cubic Fe₄HfPd [F4̄3m] was studied in r2SCAN, where its magnetic moment equals 1.60 μB per atom.
When CoPt (P4/mmm) is measured, the net moment is 1.2 μB/atom. L10 CoPt was studied in HSE06, where its magnetic moment equals 1.23 μB per atom.
hexagonal Co₄CuPd [P6̄] was studied in LDA, where its magnetic moment equals 1.14 μB per atom.
Within r2SCAN+rVV10, SnReS4 [P2/m] (on the lattice of SnReSe4) is found to have a magnetic moment of 0.45 μB per atom.
Within r2SCAN, rhombohedral BaCoNi₃O₈ [R3̄m] (lattice parameters set to CaCoNi₃O₈ values) is found to have a magnetic moment of 0.08 μB per atom.
tetragonal AlCoMn [I4mm] was studied in AM05, where its magnetic moment equals 0.90 μB per atom.
Within OFR2, tetragonal HfInV₂ [P4/mmm] (lattice parameters set to HfZr₂In values) is found to have a magnetic moment of 1.08 μB per atom.
Within PBEsol, trigonal strontium nickel niobate [P3̄m1] is found to have a magnetic moment of 0.13 μB per atom.
Within TPSS, KTiTe2 [R3m] is found to have a magnetic moment of 0.25 μB per atom.
tetragonal Au₃Mn₂ [I4/mmm] was studied in optB88-vdW, where its magnetic moment equals 1.63 μB per atom.
Within AM05+SOC, rhombohedral B₂NiO₆Si [R3̄] is found to have a magnetic moment of 0.20 μB per atom.
monoclinic NiO₄V [P2/c] (at 1.5 GPa) was studied in HSE06, where its magnetic moment equals 0.17 μB per atom.
monoclinic O₁₂Rh₂Y₅ [C2/m] (at 8 GPa) was studied in r2SCAN, where its magnetic moment equals 0.16 μB per atom.
rhombohedral FePd₄Si₂ [R3̄m] was studied in PBEsol, where its magnetic moment equals 0.38 μB per atom.
trigonal Al₄Co₃Cu [P3m1] was studied in PBEsol+SOC, where its magnetic moment equals 0.43 μB per atom.
monoclinic N₅VW₃ [Cm] (lattice parameters set to Nb₃VN₅ values) was studied in PBEsol, where its magnetic moment equals 0.11 μB per atom.
Within PBEsol, orthorhombic AlFe₁₄Sn [Cmmm] ((010) plane strained biaxially by +2%) is found to have a magnetic moment of 1.91 μB per atom.
Within PBEsol, CuBr2 [Pa-3] (remark: doubtful) is found to have a magnetic moment of 0.14 μB per atom.
tetragonal Fe₄Si₄U [I4/m] ((001) plane strained biaxially by +2.4%) was studied in MS0 (remark: not the ground state), where its magnetic moment equals 0.37 μB per atom.
Within HSE06, rhombohedral CaF₆Os [R3̄m] is found to have a magnetic moment of 0.25 μB per atom.
Within PBEsol0, monoclinic FeGaI₆ [Cm] (at 0.5 GPa) is found to have a magnetic moment of 0.62 μB per atom.
Within PBEsol, AuPdCo6In4 [P3m1] is found to have a magnetic moment of 0.64 μB per atom.
orthorhombic Co₆FeNi [Cmmm] was studied in PBEsol, where its magnetic moment equals 1.60 μB per atom.
orthorhombic Cu₂MnS₄Zr [Fmm2] was studied in mBEEF, where its magnetic moment equals 0.00 μB per atom.